Calculated properties

We ran GGA-PBEsol on CsCoS₂ (cesium cobalt sulfide) (R3m) and found that its effective mass of electrons is 0.52 m_e.

When Ge1 O8 Si2 W1 (P3) is calculated with r2SCAN+rVV10 (remark: doubtful: it includes the strain energy of another functional's geometry), the formation energy is -2.15 eV per atom.

When FePt3 (chemically disordered, Fm-3m) is measured, the magnetic anisotropy constant is 0.006 MJ/m³ (film, uniaxial Ku, disordered by ion irradiation). When intermetallic FePt₃ (I4/mmm) (-0.75% biaxial strain in the (001) plane) is calculated with GGA-PBEsol (remark: doubtful), the magnetocrystalline anisotropy energy (positive for an easy axis) is -0.099 meV/atom and the volumetric magnetocrystalline anisotropy Kmc (positive for easy axis, negative for easy plane) is -1.119 MJ/m³.

We ran GGA-PBEsol on Sc₃Hf₂N₄ (scandium hafnium nitride) (R3̄m) (-0.5% uniaxial strain along [0001]) and found that its average DOS within approximately ±0.2 eV of the Fermi level is 0.322 states/eV per atom, its strain energy is 0.264 meV/atom and its axial stress under uniaxial loading (tensile positive) is -1.450 GPa.

We ran WC on intermetallic Mg₄La₂AuAg (Amm2) (Amm2 order with 67% unlike pairs) and found that its average DOS within approximately ±0.4 eV of the Fermi level is 0.653 states/eV per atom.

We ran BEEF-vdW on intermetallic Pd₂CuAl (Fm3̄m) and found that its formation energy is -0.60 eV per atom.

We ran r²SCAN on orthorhombic inverse perovskite Sr₃SiO (-1.2% biaxial strain in the (001) plane) and found that its longest Si–X distance (X = first-shell neighbor) is 3.535 Å and its strain along the (001) plane normal is 0.765 %.

We ran rev-vdW-DF2 on C1 Cu1 N1 O1 (P2₁/m) and found that its calculated bandgap energy is 2.88 eV.

When hafnium silicate (F4̄3m) is calculated with r²SCAN, the lowest q = 0 optical phonon frequency ν_opt (minus sign if imaginary) is 44.21 cm-1.

We ran mBJ on Bi₂PbO₅ (bismuth lead oxide) (Cmc2₁) and found that its lowest photon energy hν with α ≥ 10 μm⁻¹ is 2.852 eV, its reflectance at 589 nm is 18.31 %, its refractive index at 589 nm is 2.496, its extinction coefficient at 589 nm is 0.007, its refractive index at 193 nm is 2.308 and its extinction coefficient at 193 nm is 1.215.

As measured, unstrained TaNO (C2/m) has a volume of 13.51 Å³/atom (diffraction). We ran r²SCAN on gamma-TaNO (-1.6% biaxial strain in the (100) plane) and found that its cell volume per atom is 13.3 Å³/atom.

We ran PET-OMat-S (machine-learned potential) on intermetallic FeMo₄CoAl₆ (Amm2) (remark: without LO-TO splitting) and found that its highest-frequency Γ mode without LO–TO splitting is 413 cm-1.